r2SCAN meta-GGA run on In2B3N5 (space group I-4m2), under an applied pressure of 2 GPa (remark: doubtful: two programs disagree under PBEsol) finished: static dielectric constant κ = 18.7
GGA-PBEsol run on NaNCO (space group R3m) finished: volume per atom = 14.2 Å³/atom; vs experiment: volume = 13.93 Å³/atom (diffraction)
optB86b-vdW run on MnVCo6In4 (space group C2/m) finished: magnetic moment per atom = 0.52 μB/atom
HISS run on NaLiS2 (space group P-6m2) finished: theoretical energy gap = 2.20 eV
GGA-PBEsol run on GaAlSb2 (space group I-42d) finished: volume per atom = 28.9 Å³/atom
DFT-LDA run on MoAlB4 (space group P6/mmm) finished: ΔHf = -0.21 eV per atom
DFT-LDA run on Cu3InRh2O6 (space group C2/m) (remark: doubtful) finished: directional harmonic mean hole mass ⟨1/mh*⟩⁻¹ = 2.031 m_0
r2SCAN+SOC run on KHClI (space group Pm) finished: ΔHf = -1.17 eV per atom
r2SCAN meta-GGA run on Tl2MnSnSe4 (space group I-42m) finished: magnetic moment per atom = 0.00 μB/atom
r2SCAN meta-GGA run on Zn3CdSSe2Te (space group P1), -0.8% uniaxial strain parallel to [001] (remark: without LO-TO splitting) finished: ω_max(Γ) = 290 cm-1
HSE06 hybrid DFT run on Cd4Hg2S3TeSe2 (space group Cm), biaxial ε∥ = -2.4%, (001) plane finished: theoretical minimum direct energy gap = 0.625 eV
HSE06 hybrid DFT run on GaP (space group P42/mnm) finished: Γ-point frequency of the computational cell's topmost phonon branch = 401.6 cm-1